Calculated properties

Within r²SCAN, Li2Ti2As2O (I4/mmm) is found to have a computed bandgap energy of 0.17 eV. Within HSEsol, Be₂MgF₆ (C2/c) is found to have an enthalpy of formation of -3.48 eV/atom. A (001) slab of IrNi₄₀CuTe₃₂ (Pm) was studied in r²SCAN, where its surface formation energy equals 0.17 J/m². Within r²SCAN, GaMg₂Lu₃Ge₂O₁₂ (I4₁/a) is found to have a K_0 of 158 GPa. Within r²SCAN, V_Fe[0] in GaIr₄Fe₂Li (P4/mmm) is found to have a vacancy-induced Δμ_tot of -5.6 μ_B. Within r²SCANh, InMg₁₁Se₄S₈ (P1) is found to have a computed bandgap energy of 1.39 eV. Within r²SCAN, In2CrTe4 (C2) is found to have a K_0 of 27 GPa. Within r²SCAN, a (112̄0) slab of Al₁₆Nd₁₅O₄₈ (R32) is found to have a surface formation energy of 1.52 J/m². Ba2Ir5Ga2 (R-3m) was studied in r²SCAN, where its net magnetic moment μ equals 0.00 Bohr magnetons per atom. Within the study of doping limits (r²SCAN+rVV10, against HSE06's band edges), RbLa4Sb3S2 (R3m) is found to have an n-type Fermi-level limit below E_C of -0.73 eV. NaPd3 (P63/mmc) was studied in r²SCAN, where its volumetric mass density equals 9.05 g/cm³, its energy above the lowest-energy combination of other phases equals 131 meV/atom, its cohesive energy E_c equals 3.34 eV/atom and its electronic density of states at the Fermi level N(E_F) equals 0.98 per eV per atom. Within r²SCAN+rVV10, a (001) slab of Ag₈SrBa₃Si₄S₁₆ (P4̄2m) (remark: may be polar) is found to have a surface formation energy of 0.93 J/m². Within r²SCAN+rVV10, the (110) surface of RaNbO3 (Pm-3m) is found to have a vacuum work function of 2.99 eV. GaLu₃N (Pm3̄m) was studied in r²SCAN, where its enthalpy of formation equals -1.10 eV/atom. SnAl₃In₄Mg₃SbN₁₂ (P1) was studied in r²SCAN, where its enthalpy of formation equals -0.63 eV/atom. Within r²SCAN, a (0001) slab of Cu₃Pt₄ (R3̄m) is found to have a surface formation energy of 1.07 J/m². Within r²SCAN, Pd₂SrSi₂ (I4/mmm) is found to have a G-modulus of 47 GPa and a Young's modulus (Y) of 123 GPa. Within r²SCAN+rVV10, Sn₃Se₂S (Pnma) is found to have a volume per atom of 26.4 Å3/atom. A (150) slab of ZnTi₂N (Cmcm) was studied in r²SCAN, where its surface formation energy equals 1.78 J/m². Within r²SCAN, ZrHfO₄ (Cmmm) is found to have a G-modulus of 103 GPa and a Young's modulus (Y) of 268 GPa. Within PBEsol, BaAu5 (P6/mmm) (compare: mixture) is found to have a GGA-PBEsol atomic volume of 21.38 Å3/atom and a PBEsol formation energy of -0.438 eV/atom. Experimentally, BaAu5 (P6/mmm) has a volume of 21.23 Å³/atom (diffraction). A (103) slab of Cu₂SiO₃ (P2₁2₁2₁) was studied in r²SCAN, where its surface formation energy equals 0.84 J/m². FeGaAlSe4 (I-4) was studied in r²SCAN, where its volumetric mass density equals 4.55 g/cm³, its energy above the lowest-energy combination of other phases equals 11 meV/atom and its cohesive energy E_c equals 3.75 eV/atom. Within HSE06, YCsH₄ (P4/mbm) is found to have a computed lowest direct bandgap of 2.58 eV and a computed E_g (with SOC) of 2.58 eV.